First-principles data

At the HSE06, corrected for spin-orbit coupling level, USi3 (Pm-3m) shows a formation enthalpy of -0.45 eV/atom. Experiment gives USi3 (Pm-3m) a formation enthalpy of -130.6 kJ/mol (298 K). According to optB88-vdW, V2CAs (P63/mmc) has a net spin moment of 0.00 μ_B/atom. According to PBE0, Th3P4-type La3Se4 has a cell volume per atom of 26.6 Å³ per atom. In experiments on it, the volume is 26.45 Å³/atom (diffraction). At the r2SCAN+rVV10 level, B1 ZrN shows an E_coh of 7.41 eV/atom. Measurements on ZrN (Fm-3m) find a cohesive energy of 7.25 eV per atom (NaCl type). At the SCAN level, spinel Sn3N4 (Fd-3m) shows a unit-cell parameter a of 9.037 Å. As measured, it has a = 9.033 Å (powder X-ray diffraction). According to DFT-r2SCAN, ZrTe3O8 (Ia-3) (on the r2SCAN+D4 structure) (remark: of the electrons alone, at long wavelengths) has a refractive index n of 2.11 and an optical anisotropy Δn of 0.000. At the HISS level, CdSb-type ZnAs (on the r2SCAN structure) shows a calculated minimum direct band gap of 1.68 eV. According to LAK, C40 NbSi2 (P6222) has a net spin moment of 0.00 μ_B/atom.